| Crystal | Space group | Case | experiment | Theory | Remark | V/N [Å^3/atom] |
|---|---|---|---|---|---|---|
| AgPO3 | #160 | - | AgPO3 (P21/c): volume 13.24 Å³/atom (293 K, diffraction) | LDA | - | 12 |
| HfSi3C2Ge2 | P3m1 | - | - | PBEsol | - | 17 |
| TaAs | I41md | -0.8% biaxial strain in the (001) plane | - | PET-OMat-S (machine-learned potential) | - | 17 |
| CoCu | #65 | - | - | EAM (force field) | - | 12 |
| YFeCu | Imma | -2% biaxial strain in the (001) plane | - | PBE | - | 16 |
| MgZn2O3 | C2/m | C2/m order with 50% unlike pairs | - | MACE-MPA-0 (machine-learned potential) | - | 10 |
| HfOsSi | #189 | - | - | r2SCAN | - | 16 |
| SiC | #119 | (001) plane strained biaxially by -2% | unstrained SiC (R3m): volume 10.35 Å³/atom (diffraction) | Tersoff (force field) | - | 10 |
| Ba2SbNbTe6 | #164 | at a pressure of 3 GPa | - | PET-OMAD-S+D3(BJ) (machine-learned potential) | doubtful: it relaxed to a cell whose proportions differ from the given one's by over 8% | 29 |
| Zn5S4Se | I-4m2 | -2.4% biaxial strain in the (001) plane | - | r2SCAN | - | 20 |
| rock-salt ZrN | - | at a pressure of 10 GPa | ZrN (Fm-3m) at ambient pressure: volume 11.99 Å³/atom (diffraction) | optB88-vdW | - | 12 |
| wurtzite CdS | #186 | uniaxial strain ∥ [0001]: -1.2% | unstrained CdS (P63mc): volume 25.12 Å³/atom (diffraction) | PBE+D3 | - | 25 |
| cubic perovskite CaVO3 | - | at a pressure of 6 GPa | - | PBE | - | 11 |
| InAl4Sb5 | #160 | - | - | PET-OMAD-S (machine-learned potential) | - | 30 |
| CrNbTe4 | #65 | - | - | MACE-MPA-0 (machine-learned potential) | - | 28 |
| LiAgF2 | Pmn21 | - | - | PET-MAD-S 1.6+D3(BJ) (machine-learned potential) | - | 12 |
| VZn2Al | P4/mmm | -3% biaxial strain in the (100) plane | - | LDA | - | 13 |
| TiMo2Si2C5 | #160 | uniaxial strain ∥ [1-100]: +3% | - | PBE | - | 12 |
| Ba3Ti2SnO9 | #65 | (001) plane strained biaxially by -2% | - | rigid-ion Morse (force field) | - | 13 |
| BiSbSe3 | #160 | - | - | LDA | - | 26 |
| ScCuMn2S4 | #123 | at a pressure of 8 GPa | - | MACE-MPA-0 (machine-learned potential) | - | 15 |
| TiTaRuAg | F-43m | at 2 GPa | - | r2SCAN | - | 16 |
| CuCl | #129 | - | CuCl (P63mc): volume 21.25 Å³/atom (diffraction) | optB88-vdW | doubtful: it relaxed to a cell whose proportions differ from the given one's by over 8% | 19 |
| TlInSeTe | Ima2 | -2% biaxial strain in the (010) plane | - | PBEsol | - | 29 |
| In | #229 | - | In (I4/mmm): volume 26.02 Å³/atom (diffraction) | r2SCAN | - | 27 |
| Ge3Si13 | #8 | uniaxial strain ∥ [100]: -2% | - | SevenNet-0 (machine-learned potential) | - | 21 |
| zinc-blende GaAs | - | - | volume 22.59 Å³/atom (diffraction) | PBE | - | 24 |
| MoPtNiAl3 | Amm2 | - | - | PBEsol | - | 14 |
| osbornite (TiN) | - | - | volume 9.51 Å³/atom (diffraction) | PBE | - | 10 |
| Si2VMo2N5 | R3m | +1.5% uniaxial strain along [0001] | - | PBEsol | - | 9 |
| V2AlC MAX phase | #194 | uniaxial strain ∥ [0001]: +2% | - | r2SCAN | - | 12 |
| Re2MoO9 | #123 | (110) plane strained biaxially by +3% | - | LDA | - | 14 |